Computed values

| crystal | space group | case | functional | remark | result | lab value |
|---|---|---|---|---|---|---|
| orthorhombic GaScYN3 | #65 | - | GGA-PBE | - | directionally averaged hole effective mass (harmonic mean) 0.364 m_0 | - |
| B3P2N | - | freestanding sheet | RPBE | - | electron affinity (EA) 3.43 eV | - |
| wurtzite AlAs | P63mc | +1.5% uniaxial strain along [1-100] | r2SCAN+rVV10 | without LO-TO splitting | highest-frequency Γ mode without LO–TO splitting 364 cm-1 | unstrained AlAs (zinc blende, F-43m): highest zone-centre phonon = 363 cm⁻¹ (Raman) |
| YLuO3 | R32 | - | GGA-PBE | - | calculated VBM–CBM gap 4.29 eV | - |
| orthorhombic ZrPb2GeO6 | #25 | - | PBE0 | - | calculated VBM–CBM gap 4.13 eV | - |
| CdZnO2 | P3m1 | +0.75% biaxial strain in the (10-10) plane | revPBE+D3 | - | calculated smallest direct gap 0.164 eV | - |
| α-NaOH | - | - | r2SCAN+D4 | - | heat of formation -1.48 eV per atom | formation enthalpy = -426.6 kJ/mol, or -1.474 eV/atom (α, 298 K) |
| rhombohedral GaIn2ScO6 | #146 | - | GGA-PBEsol | without LO-TO splitting | highest-frequency Γ mode without LO–TO splitting 623 cm-1 | - |
| rhombohedral MnHgSe2 | #160 | - | SCAN | doubtful | D(E) averaged from about 0.2 eV below to about 0.2 eV above EF 0.013 states/eV per atom | - |
| monoclinic NbHf | #11 | - | PET-OMat-S (machine-learned potential) | - | isotropic shear modulus μ (Hill approximation) 28.09 GPa; E_Hill 78.02 GPa; ν (Hill average) 0.389; longitudinal acoustic velocity (polycrystalline average) 3.720 km s⁻¹; shear sound speed (polycrystalline) 1.588 km s⁻¹; θD^el 196.1 K | - |
| HfPtS2Se2 | Pm | - | SevenNet-0+D3(BJ) (machine-learned potential) | - | V/N 20.4 Å³ per atom | - |
| rhombohedral PbSi7C8 | #160 | - | GGA-PBEsol | - | calculated density 4.634 g/cc; mean distance to the closest neighbouring atom 1.897 Å; unit-cell parameter a 3.153 Å; cell length c 62.42 Å; mean bond length between the Pb site and its 4 nearest neighbours 2.157 Å | - |
| orthorhombic Ni6CoMn | #25 | - | LDA | - | D(E) averaged from about 0.2 eV below to about 0.2 eV above EF 1.266 states/eV per atom; spin polarisation in the vicinity of the Fermi level -46.29 %; maximum local spin moment 2.889 Bohr magnetons | - |
| NbMnFe4 | P-6m2 | +3% biaxial strain in the (0001) plane, other dimensions held | GGA-PBE | - | mean distance to the closest neighbouring atom 2.535 Å; shortest Mn nearest-neighbour distance 2.813 Å; distance from manganese to the furthest atom in its first coordination sphere 2.978 Å | - |
| trigonal CrWTaC | #164 | +2.4% strain applied along the [0001] axis | LDA | - | unit-cell parameter a 2.958 Å; cell length c 13.44 Å; calculated density 13.99 g/cc; mean distance to the closest neighbouring atom 2.261 Å; shortest Cr nearest-neighbour distance 2.632 Å; distance from chromium to the furthest atom in its first coordination sphere 2.958 Å | - |
| TiSiC2 | P63mc | - | revPBE | - | calculated smallest direct gap 1.283 eV | - |
| orthorhombic VTi2HfO8 | #47 | -2% strain applied along the [001] axis | GGA-PBE | - | unit-cell parameter a 3.062 Å; unit cell dimension b 6.569 Å; cell length c 6.502 Å; calculated density 5.753 g/cc; mean distance to the closest neighbouring atom 1.966 Å; shortest O nearest-neighbour distance 1.914 Å | - |
| monoclinic ScSbSeTe2 | #11 | (001) plane strained biaxially by -1.5% | r2SCAN+D3(BJ) | - | directionally averaged hole effective mass (harmonic mean) 0.515 m_0; strain-induced change in total energy 3.506 meV atom⁻¹; average in-plane stress (σxx + σyy)/2 (tensile > 0) -1.233 GPa | - |
| orthorhombic ordered Hf0.5Ti0.5NbO4 | #35 | - | GGA-PBEsol | - | V/N 11.6 Å³ per atom | - |
| monoclinic Nb2NPO | #10 | - | GGA-PBEsol | - | D(E) averaged from about 0.2 eV below to about 0.2 eV above EF 0.519 states/eV per atom | - |
| orthorhombic Ni3PdGeSi | #51 | at 6 GPa | GGA-PBE | - | V/N 12.2 Å³ per atom | - |
| tetragonal ordered PbHf0.5Zr0.5O3 | #99 | (100) plane strained biaxially by +2% | GGA-PBEsol | - | strain-induced change in total energy 8.743 meV atom⁻¹; average in-plane stress (σxx + σyy)/2 (tensile > 0) 4.757 GPa | - |
| monoclinic SnPb5S4Se2 | #12 | - | PET-OMAD-S (machine-learned potential) | - | isotropic shear modulus μ (Hill approximation) 24.68 GPa; E_Hill 63.93 GPa; ν (Hill average) 0.295; longitudinal acoustic velocity (polycrystalline average) 3.342 km s⁻¹; shear sound speed (polycrystalline) 1.802 km s⁻¹; θD^el 201.6 K | - |
| TiTaCo6 | P4/mmm | +1.5% uniaxial strain along [100] | EAM (force field) | - | V/N 12.5 Å³ per atom | - |
| Ni | - | - | GGA-PBE | - | net magnetic moment μ 0.64 μB/atom | saturation moment per atom = 0.6 μB (bulk) |
| tetragonal Sn3CaSe2S2 | #123 | (001) plane strained biaxially by -2% | PET-OMAD-S (machine-learned potential) | - | V/N 23.9 Å³ per atom | - |
| SrSm | R-3m | - | MACE-MPA-0 (machine-learned potential) | - | V/N 41.8 Å³ per atom | - |
| rhombohedral Bi2O2Se | #166 | - | optB88-vdW | - | calculated VBM–CBM gap 0.99 eV | - |
| orthorhombic Ti3CN2 | #71 | (001) plane strained biaxially by -2.4% | LDA (VWN) | - | D(E) averaged from about 0.2 eV below to about 0.2 eV above EF 0.345 states/eV per atom | - |
| 2H-NbS2 | - | at 2 GPa | rev-vdW-DF2 | - | D(E) averaged from about 0.2 eV below to about 0.2 eV above EF 0.880 states/eV per atom | - |
| Li2O | Fm-3m | - | rigid-ion Morse (force field) | without LO-TO splitting | highest-frequency Γ mode without LO–TO splitting 561 cm-1 | highest zone-centre phonon = 520 cm⁻¹ (antifluorite, powder, Raman spectroscopy) |
| monoclinic MoTaSe4 | #10 | at 1 GPa | r2SCAN+rVV10 | - | D(E) averaged from about 0.2 eV below to about 0.2 eV above EF 0.513 states/eV per atom | - |